Calculated properties

| Formula | Symmetry | Case | Functional | Remark | Result | measured |
|---|---|---|---|---|---|---|
| Ta₄Ge₃P | C2, monoclinic | - | r²SCAN+SOC | doubtful: the cell and its end members may not have kept one structure | energy of mixing from TaGe and TaP in the I41md structure 4.324 meV/atom | - |
| Sc₆CuAuIn₄ | I4/mmm, tetragonal | - | GGA-PBEsol | - | density of states within about 0.4 eV of the Fermi level 0.833 states/eV per atom; shear modulus (Hill average) 39.02 GPa; Young's modulus (Hill average) 101.2 GPa; highest zone-centre vibration of the computed cell 249.0 cm⁻¹; energy of mixing from Sc3AuIn2 and Sc3CuIn2 in the P4/mmm structure 0.436 meV/atom; Poisson's ratio (Hill average) 0.297 | - |
| ZrSSe | P3m1, trigonal | at 3 GPa | r²SCAN+D3(BJ) | - | change in volume -6.922 % | - |
| Cu₄Zn₂Si₂Se₅S₃ | P1, triclinic | - | r²SCAN | - | lattice constant a 6.297 Å; lattice constant b 6.660 Å; lattice constant c 7.584 Å; density 4.867 g/cm³; mean distance to the nearest neighbour 2.250 Å; shortest distance from Cu to its first shell of neighbours 2.258 Å | - |
| Ni2CuSn | I-4m2 | - | PET-OMat-S (machine-learned potential) | - | elastic constant C44 51.65 GPa; Poisson's ratio (Hill average) 0.376; longitudinal speed of sound in a polycrystal 4.603 km/s; transverse speed of sound in a polycrystal 2.050 km/s; elastic Debye temperature 290.3 K | - |
| BaC₂ | C2/m, monoclinic | - | PET-MAD-S 1.6+D3(BJ) (machine-learned potential) | without LO-TO splitting | top optical phonon 1908 cm⁻¹ | BaC2 (I4/mmm): highest zone-centre phonon = 1831 cm⁻¹ (powder, Raman) |
| CsK₃S₂ | P4̄m2, tetragonal | - | MACE-MPA-0 (machine-learned potential) | - | energy of formation -1.03 eV per atom | - |
| Y₂RhGe | Amm2, orthorhombic | cell parameters taken from Y₂AuGe | HSE06 | without LO-TO splitting | top optical phonon 185 cm⁻¹ | - |
| MgCdSe₂ | R3m, rhombohedral | - | HSE06 | - | computed band gap 2.28 eV | - |
| Ga₂Al₂N₃As | Cmm2, orthorhombic | - | MACE-MPA-0 (machine-learned potential) | - | energy of formation -0.51 eV per atom | - |
| Mn | R-3m | at 15 GPa | LDA | without LO-TO splitting | top optical phonon 335 cm⁻¹ | - |
| Zn3S2Se | R3m | - | GGA-PBEsol | - | volume 20.2 Å³ per atom | - |
| YNi₂P₂ | P3̄m1, trigonal | - | GGA-PBEsol | - | resistivity times mean free path, ρλ (along c) 12.50 10⁻¹⁶ Ω m² | - |
| TiTaWMo | Pm, monoclinic | - | HSE06 | doubtful: it includes the strain energy of another functional's geometry | energy of formation -0.04 eV per atom | - |
| Hf₈CuRuRh₂ | I4/mmm, tetragonal | - | r²SCAN | - | volume 18.5 Å³ per atom | - |
| Ta2NbSi | Ama2 | - | HSE06 | - | density of states within about 0.2 eV of the Fermi level 0.798 states/eV per atom | - |